Computed values

compound & symmetry & system & functional & remark & result & measured \\
\hline
ZrTiSn$_2$S$_8$ & P2/m, No. 10 & Sb substitutional on S (SbS) (next to 2 Sn and 1 Zr), sublattice concentration 1/16 & DFT-LDA & - & N(E) within ~0.4 eV of E$_F$ 0.245 states/eV per atom & - \\
Al3Ga3N2P3As & Cm & - & r2SCAN meta-GGA & - & conduction-band effective mass 0.16 m_0 & - \\
Mn$_2$VPO$_7$ & Cm, No. 8 & Fe substitutional on Mn (Fe$_\text{Mn}$), sublattice concentration 1/8 & r2SCAN+rVV10 & doubtful: it includes the strain energy of another functional's geometry & energy of substitution 1.70 eV & - \\
RhCo$_8$ & I4/mmm, No. 139 & (100) surface, 7.5 Å thick layer & r2SCAN meta-GGA & - & WF 4.37 eV & - \\
In2CrTeO8 & Cmmm & Br substituting for O (next to 1 Cr), 1 in 16 & DFT (PBEsol) & - & N(E) within ~0.4 eV of E$_F$ 0.196 states/eV per atom; spin polarization around the Fermi energy 91.23 %; total magnetic moment per cell 4.986 μ_B; maximum local spin moment 2.072 μ_B & - \\
β-Ge$_3$N$_4$ & P6$_3$/m, No. 176 & Ag substitutional on Ge (AgGe), x_Ag = 8.33% & r2SCAN meta-GGA & - & total magnetic moment per cell 1 μ_B; maximum local spin moment 0.552 μ_B & - \\
BaIrGa6 & P4/mmm & neutral Ga vacancy (next to 5 Ga), 32-atom cell, from the pure elements & HSE06 hybrid DFT & doubtful: it includes the strain energy of another functional's geometry & formation energy E$_f$ 1.33 eV & - \\
YTaN$_2$ & R$\bar{3}$m, No. 166 & O substitutional on N (ON), sublattice concentration 1/14 & DFT (PBEsol) & - & energy of substitution -1.45 eV & - \\
ZrRuPdGa & I$\bar{4}$m2, No. 119 & - & DFT (PBEsol) & - & E$_{form}$ -0.65 eV per atom & - \\
Ba$_3$RhC$_3$N$_3$ & P6$_3$/m, No. 176 & B substitutional on C (BC), sublattice concentration 1/12 & r2SCAN meta-GGA & doubtful: the moment doesn't fit the electron count, so bands are partly filled on this k-mesh & total magnetic moment per cell 0.875 μ_B; maximum local spin moment 0.073 μ_B & - \\
YIr2O6 & P-31m & (11-20) surface, 5.2 Å film & MS-B86bl & not the ground state & VBM depth below vacuum 5.33 eV & - \\
Au2CuSn3 & C2/m & (100) surface, 13.0 Å film & HSE06 hybrid DFT & - & computed bandgap 0.00 eV & - \\
MnCoAl$_{12}$ & Amm2, No. 38 & neutral Al-site vacancy (VAl) (next to 9 Al and 2 Mn), 28 atoms per supercell, pure elements as reference & BLYP & doubtful: it includes the strain energy of another functional's geometry & formation energy E$_f$ 0.60 eV & - \\
RbAlS$_2$ & Ama2, No. 40 & (110) surface, 5.2 Å thick layer & DFT (PBEsol) & - & computed bandgap 2.64 eV & - \\
BaSr$_2$Cu & R$\bar{3}$m, No. 166 & - & HSE06 hybrid DFT & doubtful: it includes the strain energy of another functional's geometry & E$_{form}$ 0.05 eV per atom & - \\
CdS & R3m, No. 160 & (11$\bar{2}$0) surface, 8.2 Å thick layer & GAM & - & VBM depth below vacuum 6.14 eV & CdS (P63mc): ionisation energy = 7.26 eV (photoemission) \\
Hg3STe2 & C2 & I substituting for Te, 1 in 8 & DFT (PBEsol) & - & computed HOMO-LUMO gap 0.000 eV & - \\
BaMg$_3$La$_2$ & P4/mmm, No. 123 & neutral interstitial O atom (O$_\text{i}$), 24 atoms per supercell, pure elements as reference & HSE06 hybrid DFT & doubtful: it includes the strain energy of another functional's geometry & formation energy E$_f$ -4.87 eV & - \\
Sr2TiPd3As4 & P-4m2 & neutral Pd-on-Ti antisite, 40-atom cell, from the pure elements & PET-OMAD-S (machine-learned potential) & - & formation energy E$_f$ 0.55 eV & - \\
BaCo$_2$Ga$_3$ & Cmcm, No. 63 & neutral Ga-site vacancy (VGa) (7-fold site), 24-atom supercell & HSE06 hybrid DFT & - & N(E) within ~0.4 eV of E$_F$ 0.311 states/eV per atom; spin polarization around the Fermi energy 1.63 %; total magnetic moment per cell 12.96 μ_B; maximum local spin moment 1.849 μ_B & - \\
ScBiFe2O6 & Amm2 & - & DSH & not the ground state & computed maximum gap around the Fermi energy 4.308 eV; computed HOMO-LUMO gap 4.308 eV; maximum local spin moment 4.208 μ_B & - \\
HfP$_2$O$_6$ClF & P3m1, No. 156 & - & r2SCAN+D3(BJ) & doubtful & conduction-band effective mass 1.07 m_0 & - \\
Fe$_4$Ni$_5$ & I4/mmm, No. 139 & (100) surface, 15.0 Å thick layer & r2SCAN meta-GGA & - & average nearest-neighbor distance ⟨d$_{NN}$⟩ 2.438 angstrom; separation of the film's two opposite outermost atomic planes 13.96 angstrom; shortest interatomic contact 2.385 angstrom & - \\
Mg$_2$BiVO$_6$ & Cmcm, No. 63 & S substitutional on O (S$_\text{O}$) (4-fold site), sublattice concentration 1/24 & r2SCAN meta-GGA & - & lattice parameter a 7.994 angstrom; lattice parameter b 12.43 angstrom; c 5.537 angstrom; mean dopant–neighbour distance over the 4 closest atoms 2.476 angstrom; ΔV$_{atom}$/V$_{atom}$ 3.647 % & - \\